L11 NiCu was studied in PBEsol, where its avg. Fermi velocity v_F equals 3.507 10⁵ m/s. Within r²SCAN, ZnIn5 (#155) (-0.5% isotropic strain within the (0001) plane) is found to have a strain component in the direction normal to (0001) of 0.485 %. Within PBEsol, Li3CrS4 (P-43m) is found to have a lattice parameter a of 5.851 Å, a ρ_calc of 1.666 g cm⁻³ and an average nearest-neighbor distance of 2.231 Å. Within PET-OMAD-S+D3(BJ) (machine-learned potential), W2Mo2Se7Te (Pm) is found to have a Hill shear modulus of 47.48 GPa, a VRH Young's modulus of 116.8 GPa and a ν (Hill average) of 0.230. Within MACE-MPA-0 (machine-learned potential), LiCaPb2 (F-43m) is found to have an E_f of -0.2 eV/atom. Zr2NC (#166) was studied in PBEsol, where its E_f equals -1.5 eV/atom. rhombohedral Sb (R-3m) (-2.4% uniaxial strain along [0001]) was studied in PBEsol, where its volume per atom equals 29 Å³/atom. Measurements on unstrained Sb (R-3m) find a volume of 30.14 Å³/atom (diffraction). In3GaO6 (#146) (+1.5% isotropic strain within the (0001) plane) was studied in PBEsol, where its E_strained − E_unstrained equals 5.301 meV atom⁻¹ and its mean in-plane stress σ_∥ (positive = tensile) equals 5.087 GPa. Within GW (G0W0@PBE), ScHO2 (#166) is found to have a calculated E_g (direct) of 6.819 eV. Within r2SCAN+rVV10, SnO (#225) is found to have an energy relative to the Cmce phase (form 1) of 438.5 meV atom⁻¹. NbW2MoS8 (Pmm2) (+2% biaxial strain in the (010) plane) was studied in LDA, where its volume per atom equals 18 Å³/atom. CoPd3Fe2 (#38) was studied in PBE, where its DOS within ~0.2 eV of E_F equals 1.018 states/eV per atom, its near-E_F spin polarization equals -74.05 % and its highest spin magnetic moment among all atomic sites equals 2.965 μ_B. Within PBE+D3(BJ), Sb16Te3 (#166) (+1% isotropic strain within the (0001) plane) is found to have a DOS within ~0.4 eV of E_F of 0.216 states/eV per atom, an E_strained − E_unstrained of 1.643 meV atom⁻¹ and a mean in-plane stress σ_∥ (positive = tensile) of 0.872 GPa. KCoO2 (#67) (under biaxial strain of +2% in the (110) plane, other dimensions fixed) was studied in PBEsol (remark: doubtful), where its directional harmonic mean hole mass ⟨1/m_h*⟩⁻¹ equals 1.089 mₑ. Within PET-MAD-S 1.6 (machine-learned potential), Ca2ZnN2 (I4/mmm) (+0.8% biaxial strain in the (001) plane) is found to have a volume per atom of 16 Å³/atom. Measurements on unstrained Ca2ZnN2 (I4/mmm) find a volume of 16.26 Å³/atom (diffraction). Within revTPSS, TiRuNi2Si8 (#10) is found to have a DOS within ~0.4 eV of E_F of 0.319 states/eV per atom. Within PBE, FeNiO2 (#156) is found to have a highest spin magnetic moment among all atomic sites of 3.650 μ_B. A 2D slab of ZrSnSe4 was studied in HSEsol (remark: doubtful: the gap is so narrow that the bands may be crossed or inverted), where its calculated E_g (direct) equals 0.817 eV. Within PBE+D3, beta-HgS is found to have a volume per atom of 26 Å³/atom. Experiment gives it a volume of 25.05 Å³/atom (diffraction). Within PET-OMAD-S (machine-learned potential), Mo2S2SeTe (P3m1) (remark: doubtful: it includes the strain energy of another functional's geometry) is found to have an E_f of -0.7 eV/atom. Within PBE+D4, Ga4NAs3 (#156) is found to have a calculated bandgap of 0.0 eV. Ga2TeSe (#160) was studied in PET-OMat-S+D3(BJ) (machine-learned potential), where its lowest q = 0 optical phonon frequency ν_opt (minus sign if imaginary) equals 44.59 cm⁻¹. Within GW (G0W0@PBE), 2H-SiC (uniaxially strained by -0.5% along [0001]) is found to have a calculated E_g (direct) of 4.871 eV. In the lab, unstrained SiC (cubic, F-43m) shows a smallest direct gap of 6.0 eV (300 K). Within MACE-MPA-0 (machine-learned potential), MoSn2 (I4/mmm) is found to have a volume per atom of 20 Å³/atom.